Simulation summary

Q: What does PET-MAD-S 1.6 (machine-learned potential) give for PbS in Pm-3m (at 1.5 GPa)?
A: The atomic volume is 23 A^3/atom.
In the lab, PbS (Fm-3m) at ambient pressure shows a volume of 26.15 Å³/atom (diffraction).

Q: What does PET-OMat-S (machine-learned potential) give for BaRu₃Ni₂ in P6/mmm, no. 191?
A: The K_0 is 134 GPa.

Q: What does AM05 give for Pt₄Co₄Ga in I4/mmm, no. 139?
A: The net magnetization is 0.9 μ_B/atom.

Q: What does r²SCAN give for Ca3WO6 in P21/c (+2.4% uniaxial strain along [100], other dimensions held)?
A: The median of the optical transition energies is 8.213 eV, the ΔE vs. the undeformed cell is 4.594 meV/atom and the σ (uniaxial, tension positive) is 5.074 GPa.

Q: What does HLE16 give for CrInF₆ in R3̄, no. 148?
A: The electron effective mass m* is 2.67 m0.

Task: estimate the mTASK result for SnSc₂Se₂Te₂ in C2, no. 5 (C2 ordering).
Answer: calculated energy band gap 1.4 eV

Q: What does SG4 give for BaScGeF in P4/nmm, no. 129?
A: The electron effective mass m* is 2.36 m0.